Hf5Sn2S12 [C2/m]; PBE; theoretical minimum direct band gap: 1.20 eV
AgSrLuTe$_{3}$ [No. 63]; HSE06; theoretical minimum direct band gap: 1.68 eV
CaSbO$_{2}$Cl [No. 57]; r2SCAN; theoretical minimum direct band gap: 3.81 eV
Ba14Tm5TaO24 [R-3]; HSE06 (remark: 4f levels left out); theoretical minimum direct band gap: 4.72 eV
strontium tantalum oxynitride [No. 46]; HSE06; theoretical minimum direct band gap: 2.42 eV [expt.: SrTaO2N (perovskite, I4/mcm): optical gap 2.1 eV (powder, from absorption onset wavelength, diffuse reflectance)]
Y2Hf4O5N4 [C2/m]; HSE06; theoretical minimum direct band gap: 4.24 eV
K$_{6}$Fe$_{2}$Ge$_{5}$As$_{7}$ [No. 8]; r2SCAN; theoretical minimum direct band gap: 0.57 eV
GeSi$_{2}$As [No. 164]; HSE06; theoretical minimum direct band gap: 1.34 eV
GaGeO3(OH) [Pmc21], no spin; r2SCAN; theoretical minimum direct band gap: 3.53 eV
LiGdO2 [Pnma]; r2SCAN; theoretical minimum direct band gap: 4.71 eV
Ba$_{2}$CO$_{2}$F$_{4}$ [No. 12]; HSE06; theoretical minimum direct band gap: 7.83 eV
Rb$_{3}$PdH$_{3}$ [No. 127]; HSE06; theoretical minimum direct band gap: 2.51 eV; density ρ: 3.52 g cm⁻³; formation energy with respect to competing phases: 22 meV atom⁻¹
Na$_{2}$CaSb$_{2}$ [No. 136]; HSE06; theoretical minimum direct band gap: 0.57 eV
KAcSn$_{2}$O$_{6}$ [No. 123]; HSE06; theoretical minimum direct band gap: 3.05 eV
CuRhS2 [P3m1]; HSE06; theoretical minimum direct band gap: 1.71 eV
Cs2ScInF6 [#225]; HSE06; theoretical minimum direct band gap: 5.23 eV
K2RuBr6 [I4/mmm]; r2SCAN; theoretical minimum direct band gap: 0.46 eV
ZnCoO$_{2}$ [No. 156]; HSE06; theoretical minimum direct band gap: 2.26 eV
β-gallium(II) sulfide [No. 194]; HSE06; theoretical minimum direct band gap: 2.72 eV [expt.: smallest direct gap 3.05 eV]
TlV2Se2F [P4/mmm]; r2SCAN; theoretical minimum direct band gap: 1.56 eV
SrAlGeF [No. 156]; r2SCAN; theoretical minimum direct band gap: 1.64 eV
BaAg$_{2}$GeSe$_{4}$ [No. 23]; HSE06; theoretical minimum direct band gap: 0.92 eV [expt.: band gap 1.57 eV (orthorhombic)]
HfZr$_{2}$O$_{6}$ [No. 15]; HSE06; theoretical minimum direct band gap: 5.95 eV
barium manganate(V) [No. 166]; HSE06; theoretical minimum direct band gap: 3.55 eV
K4HfMn2As4 [I-42m]; r2SCAN+rVV10; theoretical minimum direct band gap: 0.96 eV
Zn$_{2}$Al$_{3}$F$_{13}$ [No. 166]; PBE; theoretical minimum direct band gap: 5.84 eV
CsBiHf$_{2}$O$_{6}$ [No. 160]; HSE06; theoretical minimum direct band gap: 5.09 eV
TiSnF8 [Cmmm]; HSE06; theoretical minimum direct band gap: 5.97 eV
TlScS$_{2}$ [No. 194]; HSE06; theoretical minimum direct band gap: 2.64 eV
CaAlSiH [No. 156]; HSE06; theoretical minimum direct band gap: 1.70 eV
Bi2CdS4 [C2/m]; HSE06; theoretical minimum direct band gap: 2.14 eV
Tl$_{2}$Bi$_{2}$SnS$_{6}$ [No. 162]; HSE06; theoretical minimum direct band gap: 1.18 eV